Simulation summary

Formula; Symmetry; Case; Theory; Remark; Result; experiment
2H-WSe2; P6_3/mmc; -; r2SCAN-L; -; atomic volume 21.9 Å^3/atom; volume = 20.15 Å³/atom (diffraction)
MgB4; Pnma; -; PBEsol; -; "a-axis length 5.437 Å; c 7.416 Å"; a = 5.464, b = 4.428, c = 7.472 Å (diffraction, on the paper's own axes)
alpha-SnS; Pnma; -; PBE+D3; of the electrons alone, at long wavelengths; "refractive index 4.10; refractive index anisotropy (Δn) 0.341"; SnS (Pnma): refractive index = 3.6 (single crystal, doped, infrared reflectivity)
Na2In2GeS6; Cc; on the r2SCAN+rVV10 structure; DD-RSH-CAM with spin-orbit coupling; -; calculated band gap 4.27 eV; band gap = 3.17 eV (powder, 298 K, UV-vis diffuse reflectance)
FeB-type ThSi; -; -; LDA; -; "a-axis length 7.892 Å; lattice constant b 4.042 Å; c 5.802 Å"; a = 7.88, b = 4.15, c = 5.89 Å (diffraction, on the paper's own axes)
PtAs2; Pa-3; -; r²SCAN; -; a-axis length 6.009 Å; a = 5.92 Å (sperrylite, pyrite type)
hexagonal Laves phase NbFe2; -; -; HSE06+D3; -; "a-axis length 4.890 Å; c 7.959 Å"; a = 4.82, c = 7.87 Å (Laves, phase within Nd-Fe-B magnet alloy)
B1 NaBr; -; -; vdW-DF-cx; -; bulk modulus B 20 GPa; bulk modulus = 19.9 GPa (NaCl structure, 298 K, adiabatic)
α-Mg3Sb2; -; -; PBE+D3; -; E_form -0.37 eV atom⁻¹; formation enthalpy = -68.1 kcal/mol
LaPt; Cmcm; -; BEEF-vdW, with its ensemble's spread; -; E_form -1.20 eV atom⁻¹; formation enthalpy = -199 kJ/mol (298 K, high temperature calorimetry)
EuF2; Fm-3m; -; r2SCAN+rVV10; -; net magnetization 2.33 μB/atom; -
langbeinite-type Tl2Cd2(SO4)3; -; -; r²SCAN; -; atomic volume 14.8 Å^3/atom; volume = 14.89 Å³/atom (295 K, diffraction)
NaSc(SeO3)2; Pnma; at the r2SCAN geometry; HISS; -; calculated band gap 6.05 eV; optical gap = 5.5 eV (298 K, UV-vis diffuse reflectance)
LiSrBO3; P2_1/c; -; HSEsol; -; "a-axis length 6.465 Å; lattice constant b 6.617 Å; c 7.675 Å; beta 123.20 degrees"; a = 6.476, b = 6.684 Å (diffraction, on the paper's own axes)
orthorhombic LiGaSe2; -; at the r2SCAN geometry; r2SCAN with independent particles and HSE06's gap, where absorption reaches 1 per μm; -; calculated optical band gap energy 3.28 eV; band gap = 3.34 eV (single crystal, 298 K)
paramelaconite (Cu4O3); -; -; MS2; in its own antiferromagnetic order; net magnetization 0.00 μB/atom; -
Nb4AlC3; P6_3/mmc; -; vdW-DF-cx; -; "C33 358 GPa; C44 169 GPa; C66 156 GPa"; -
cubic Laves phase YRh2; -; -; r2SCAN0; -; a-axis length 7.445 Å; a = 7.459 Å (C15 Cu2Mg type)
α-As2Te3; C2/m; -; SCAN; -; "C33 36.8 GPa; C44 31.3 GPa; C66 7.7 GPa"; -
Cr5Si3; I4/mcm; -; revPBE+D3; -; "m_spin(Cr) 0.00 Bohr magnetons; m_spin(Si) 0.00 Bohr magnetons"; -
half-Heusler LuPtBi; -; -; r2SCAN+rVV10; -; atomic volume 23.9 Å^3/atom; -
Ni3S2; R32; -; r²SCAN; -; "a-axis length 5.676 Å; c 7.059 Å"; a = 5.746, c = 7.134 Å (heazelwoodite, rhombohedral)
malayaite (CaSnSiO5); -; -; revPBE; -; E_form -2.33 eV atom⁻¹; -
Bi2Hg3S2Cl8; C2/m; -; HSE06; -; atomic volume 27.9 Å^3/atom; volume = 26.40 Å³/atom (293 K, diffraction)